Simulation summary

HSE06 hybrid DFT gives Cu3In (Fm-3m) a volume of 14.3 Å³/atom.
r2SCAN meta-GGA predicts that Au5Li4 (I4/mmm) has a lattice constant a of 8.492 Å and a density of 11.48 g/cm³.
EAM (force field) predicts that Ti2Ni3Cu3 (R32) (remark: without LO-TO splitting) has a highest zone-center phonon of 312 cm-1.
PET-MAD-S 1.6 (machine-learned potential) gives AuGa4Sb (R-3m) a formation energy of -0.01 eV/atom.
r2SCAN meta-GGA predicts that CdCrSi4O10 (P4/ncc) has a formation energy of -2.66 eV/atom.
SCAN predicts that TaNbC2 (P-6m2) (remark: doubtful) has a mean Fermi velocity of 4.781 10⁵ m/s.
r2SCAN meta-GGA predicts that HfZr2N3 (P21/m) has a density of states within about 0.4 eV of the Fermi level of 0.305 states/eV per atom, a shear modulus (Hill average) of 160.5 GPa, a Young's modulus (Hill average) of 401.2 GPa, a Poisson's ratio (Hill average) of 0.250, a longitudinal speed of sound in a polycrystal of 7.169 km/s and a transverse speed of sound in a polycrystal of 4.140 km/s.
HSE06+D3 predicts that BiZnPTe (R-3m) (-0.5% biaxial strain in the (0001) plane) has a theoretical band gap of 0.90 eV.
GGA-PBEsol gives tetragonal yttrium disilicide (+3.6% biaxial strain in (001), no Poisson relaxation) a density of states within about 0.2 eV of the Fermi level of 0.458 states/eV per atom, an energy relative to the unstrained cell of 27.38 meV/atom and a mean in-plane stress, positive in tension of 6.043 GPa.
GW (G₀W₀@HSE06) gives ZnTe (zinc telluride) (P6422) (-3% equibiaxial strain in (10-10)) a theoretical band gap of 1.46 eV. In experiments on unstrained ZnTe (phase not stated), the band gap is 2.25 eV (direct, mainly room-temperature values).
GGA-PBEsol gives CoGe (cobalt monogermanide) (P63/mmc) (remark: doubtful) a mean Fermi velocity of 4.847 10⁵ m/s.
HSE06 hybrid DFT predicts that Ta4Ir5As5 (I-4) has a formation energy of -0.66 eV/atom.
GW (G₀W₀@PBEsol) gives hexagonal WO3 (P6/mmm) (+3.38% shear strain between [1-100] and [0001]) a theoretical smallest direct gap of 2.144 eV. Measurements on unstrained WO3 (P21/c) find a smallest direct gap of 3.5 eV (direct optical gap, photoelectrochemical).
HSE12 gives chalcopyrite LISe (I-42d) a theoretical smallest direct gap of 2.905 eV. Experiment gives LiInSe2 (Pna21) a band gap of 2.83 eV (300 K, UV-vis-NIR transmission).
GGA-PBEsol gives KFeSe2 (C2/c) (remark: doubtful: the gap is so narrow that the bands may be inverted) a hole mass (harmonic mean over directions) of 0.947 m_e.
GGA-PBEsol predicts that Sr2Si3 (Cmcm) (+1.2% equibiaxial strain in (001)) has a volume of 24.4 Å³/atom.